Calculated properties

monoclinic YScSnI2 (P2/m) | r2SCAN | volume 34.5 Å³/atom
monoclinic Sc4N2S3 (C2/c) | r2SCAN | volume 16.6 Å³/atom
LiYTe2 (I41/amd) | r2SCAN+rVV10 | volume 28.6 Å³/atom
cubic silver antimony telluride (AgSbTe2) (Fd-3m) | r2SCAN | volume 28.4 Å³/atom; vs experiment: AgSbTe2 (P4/mmm): volume 27.91 Å³/atom (293 K, diffraction)
orthorhombic BaSrCrF6 (Pmmm) | r2SCAN+U | volume 20.7 Å³/atom
hexagonal Na2Au3Tl2 (P6/mmm) | r2SCAN | volume 23.1 Å³/atom
monoclinic Ba3PBr3 (P2/m) | r2SCAN | volume 41.0 Å³/atom
cubic LiNd (Pm-3m) | r2SCAN | volume 28.4 Å³/atom
monoclinic Sr2LaBiO6 (P21) | PBE | volume 16.2 Å³/atom
orthorhombic KMgInSb2 (Pmc21) | r2SCAN+rVV10 | volume 32.6 Å³/atom
hexagonal U2Hf (P63/mmc), spin-paired calculation | r2SCAN | volume 20.8 Å³/atom
orthorhombic ferric oxide (Fe2O3) (Imm2) | r2SCAN+U | volume 11.0 Å³/atom; vs experiment: Fe2O3 (R-3c): volume 10.06 Å³/atom (diffraction)
monoclinic MgScAlO4 (P2/m) | PBE | volume 11.0 Å³/atom
tungstenite (tungsten disulfide) (P63/mmc) | r2SCAN+D4 | volume 18.2 Å³/atom; vs experiment: volume 17.68 Å³/atom (diffraction)
cubic sodium aluminum hexahydride | r2SCAN | volume 11.3 Å³/atom; vs experiment: Na3AlH6 (P21/c): volume 10.59 Å³/atom (diffraction)
trigonal TlNb2CTe2 (P-3m1) | r2SCAN | volume 21.6 Å³/atom
trirutile LiNiFeF6 (P42nm) | PBE | volume 11.3 Å³/atom
monoclinic TlAgCd2Se4 (Cm) | r2SCAN+rVV10 | volume 28.5 Å³/atom
Th(SO4)2 (I4/m) | r2SCAN+rVV10 | volume 15.1 Å³/atom
triclinic RbAs3O4Cl2 (P1) | r2SCANh | volume 23.3 Å³/atom
cubic Mn6Ni16Si7 (Fm-3m) | r2SCAN | volume 11.6 Å³/atom; vs experiment: volume 11.96 Å³/atom (diffraction)
tetragonal BaSr2Cl6 (I4/mmm) | r2SCAN | volume 30.0 Å³/atom
LiCrF4 (P2/c) | r2SCAN+U | volume 10.4 Å³/atom
orthorhombic ScCoGe (Pnma) | r2SCAN | volume 15.4 Å³/atom
O3-NaTiO2 | r2SCAN | volume 10.6 Å³/atom
hexagonal Hf2W3Fe (P63/mmc) | r2SCAN | volume 17.3 Å³/atom
monoclinic KCrVO6 (P21) | r2SCAN+U | volume 20.1 Å³/atom
tetragonal NaBiV2O6 (P4mm) | r2SCAN+rVV10 | volume 12.5 Å³/atom
orthorhombic RbCu2I3 (Cmcm) | r2SCAN+rVV10 | volume 33.3 Å³/atom
CuCoO2 delafossite | r2SCAN | volume 9.8 Å³/atom; vs experiment: volume 10.05 Å³/atom (diffraction)
hexagonal cesium platinide (Cs2Pt) (P63/mmc) | r2SCAN | volume 38.0 Å³/atom
cubic LiCu3I4 (P-43m) | r2SCAN+rVV10 | volume 27.8 Å³/atom